Computed values

PBE gives NiCu4Zn5 (P4/mmm) (+1.6% biaxial strain in the (001) plane) (remark: doubtful) a strain energy of 1.426 meV per atom.
PBEsol gives La2TaNbO8 (P2, #3) a cell parameter a of 5.291 angstrom, a unit-cell parameter b of 5.665 angstrom, a c-axis lattice parameter of 5.456 angstrom, a ρ of 6.950 g/cc, an average nearest-neighbor distance of 2.000 angstrom and a lattice angle β of the conventional cell of 96.81 degrees.
PBEsol gives ordered PtGe0.25Si0.75 (Pm, #6) a formation energy of -0.7 eV atom⁻¹.
BLYP gives α-Ga4GeO8 (at a pressure of 12 GPa) an atomic volume of 11 Å^3/atom. Experiment gives Ga4GeO8 (C2/m) at ambient pressure a volume of 10.84 Å³/atom (diffraction).
rev-vdW-DF2 predicts that 2H-WSe2 (P63/mmc) (-1% biaxial strain in the (0001) plane) has an atomic volume of 21 Å^3/atom. Experimentally, unstrained WSe2 (P63/mmc) has a volume of 20.26 Å³/atom (diffraction).
PBE predicts that a 2D sheet of tungsten ditelluride (isotropic in-plane strain of +1.6%) has an electron affinity of 3.8 eV.
rev-vdW-DF2 gives Ru2CoSn (Fm-3m, #225) a compression modulus of 199 GPa.
PET-OMat-S (machine-learned potential) gives TaRuCoPt (P4mm, #99) a stiffness matrix element C11 of 216.0 GPa, a stiffness matrix element C12 of 236.7 GPa, a stiffness matrix element C13 of 174.4 GPa, a stiffness matrix element C33 of 344.7 GPa and a stiffness matrix element C44 of 93.91 GPa.